Computed values

compound & symmetry & system & functional & remark & result & measured \\
\hline
SrPbTi$_2$O$_6$ & Fm$\bar{3}$m, no. 225 & - & revTPSS & doubtful & hole conductivity effective mass (directional harmonic mean) 1.375 mₑ & - \\
Hf$_3$S$_5$Te & R3, no. 146 & - & DFT-LDA & - & hole conductivity effective mass (directional harmonic mean) 0.371 mₑ & - \\
In5GaAl2P8 & Fmm2 & - & DFT (PBE) & - & hole conductivity effective mass (directional harmonic mean) 0.199 mₑ; ΔH$_{mix}$ relative to In$_3$AlP$_4$ (I$\bar{4}$2m) and Ga$_3$AlP$_4$ (I$\bar{4}$2m) 9.637 meV per atom & - \\
SnGeF$_4$ & C222$_1$, no. 20 & - & DFT (PBE) & - & hole conductivity effective mass (directional harmonic mean) 1.786 mₑ & - \\
cadmium thiogallate (CdGa$_2$S$_4$) & C2, no. 5 & - & DFT (PBE) & - & hole conductivity effective mass (directional harmonic mean) 0.513 mₑ & CdGa2S4 (I-4): hole mass 0.59 m_e (single crystal, 10 K, analysis of measured exciton spectra) \\
Ba$_3$CaTi$_4$O$_{12}$ & Im$\bar{3}$m, no. 229 & - & r2SCAN meta-GGA & doubtful & hole conductivity effective mass (directional harmonic mean) 1.190 mₑ & - \\
germanium phosphide (GeP) & C2/m, no. 12 & two-dimensional crystal, layer count 2 & PBE+D3(BJ) & - & hole conductivity effective mass (directional harmonic mean) 0.381 mₑ & - \\
Al5P3As2 & Imm2 & - & rSCAN & - & hole conductivity effective mass (directional harmonic mean) 0.324 mₑ & - \\
1T-tin diselenide & P$\bar{3}$m1, no. 164 & two-dimensional crystal, layer count 4 & MS2 & - & hole conductivity effective mass (directional harmonic mean) 0.437 mₑ & - \\
K$_3$NaTeSO$_8$ & P3m1, no. 156 & - & DFT (PBEsol) & doubtful & hole conductivity effective mass (directional harmonic mean) 5.261 mₑ & - \\
Mg8TeS3Se4 & R-3m & - & mBJ & - & hole conductivity effective mass (directional harmonic mean) 0.463 mₑ & - \\
Sn$_4$Se$_3$S$_5$ & Cm, no. 8 & - & DFT-LDA & - & hole conductivity effective mass (directional harmonic mean) 0.677 mₑ & - \\
BiSb$_3$Te$_6$ & Cm, no. 8 & two-dimensional crystal, layer count 1 & PBE+D3(BJ) & - & hole conductivity effective mass (directional harmonic mean) 0.256 mₑ & - \\
2H-tungsten ditelluride & - & two-dimensional crystal, layer count 2 & rev-vdW-DF2 & - & hole conductivity effective mass (directional harmonic mean) 0.417 mₑ & - \\
PbCdSe2 & R-3m & - & DFT (PBEsol) & doubtful: the gap is so narrow that the bands may be inverted & hole conductivity effective mass (directional harmonic mean) 0.390 mₑ & - \\
AlInO$_3$ & R3c, no. 161 & - & WC & - & hole conductivity effective mass (directional harmonic mean) 2.638 mₑ & - \\
Zn$_3$Ga$_2$GeO$_8$ & Cm, no. 8 & - & PBE+D3(BJ) & doubtful & hole conductivity effective mass (directional harmonic mean) 1.210 mₑ & - \\
In$_4$P$_2$AsSb & Pmm2, no. 25 & - & r²SCAN+D3(BJ)-ATM & doubtful: the gap is so narrow that the bands may be inverted & hole conductivity effective mass (directional harmonic mean) 0.066 mₑ & - \\
γ-indium monoselenide & - & two-dimensional crystal, layer count 3 & DFT-LDA & - & hole conductivity effective mass (directional harmonic mean) 1.415 mₑ & - \\
Bi2OS2 & P4/nmm & sheet, 2 layers & PBE+D3(BJ) & - & hole conductivity effective mass (directional harmonic mean) 0.107 mₑ & - \\
Cd$_3$F$_2$Br$_2$Cl$_2$ & Fmmm, no. 69 & - & DFT (PBEsol) & doubtful & hole conductivity effective mass (directional harmonic mean) 0.689 mₑ & - \\
GeSb2Se2Te2 & R3m & - & rev-vdW-DF2 & doubtful: the gap is so narrow that the bands may be inverted & hole conductivity effective mass (directional harmonic mean) 1.027 mₑ & - \\
SnGeSeTe & Pm, no. 6 & two-dimensional crystal, layer count 1 & DFT-LDA & - & hole conductivity effective mass (directional harmonic mean) 0.145 mₑ & - \\
Cd3ZnSeSTe2 & Cm & - & PBE+D4 & - & hole conductivity effective mass (directional harmonic mean) 0.166 mₑ; ΔH$_{mix}$ relative to Cd$_3$ZnSe$_2$Te$_2$ (Cmm2) and Cd$_3$ZnS$_2$Te$_2$ (Cmm2) 0.251 meV per atom & - \\
In$_2$Ga$_2$SSe$_3$ & Cm, no. 8 & - & DFT-LDA & - & hole conductivity effective mass (directional harmonic mean) 0.145 mₑ & - \\
Ti$_3$SnSi$_4$S$_{16}$ & I$\bar{4}$m2, no. 119 & - & PBE+D3(BJ) & - & hole conductivity effective mass (directional harmonic mean) 1.097 mₑ; highest Γ-point phonon frequency of the simulation cell 602.9 cm^-1 & - \\
MoTe$_4$Br & P$\bar{1}$, no. 2 & - & PBE+D3(BJ) & doubtful & hole conductivity effective mass (directional harmonic mean) 0.581 mₑ & - \\
Y$_5$Sc$_3$In$_4$N$_{12}$ & I$\bar{4}$m2, no. 119 & - & DFT-LDA & - & hole conductivity effective mass (directional harmonic mean) 0.305 mₑ & - \\
LuScY$_2$O$_6$ & Cm, no. 8 & - & r2SCAN meta-GGA & doubtful & hole conductivity effective mass (directional harmonic mean) 1.410 mₑ & - \\
SbI$_3$Cl$_3$F$_5$ & P1, no. 1 & - & PBE+D3(BJ) & doubtful & hole conductivity effective mass (directional harmonic mean) 5.197 mₑ & - \\
SnSiC$_2$ & P3m1, no. 156 & - & DFT (PBE) & - & hole conductivity effective mass (directional harmonic mean) 0.457 mₑ; polycrystalline shear modulus in the Voigt-Reuss-Hill approximation 113.8 GPa; polycrystalline Young's modulus (Hill) 275.6 GPa; elastic stiffness coefficient c$_{11}$ 318.9 GPa; elastic stiffness coefficient c$_{12}$ 86.26 GPa & - \\
monoclinic germanium arsenide & - & - & DFT-LDA & doubtful: the gap is so narrow that the bands may be inverted & hole conductivity effective mass (directional harmonic mean) 0.237 mₑ & - \\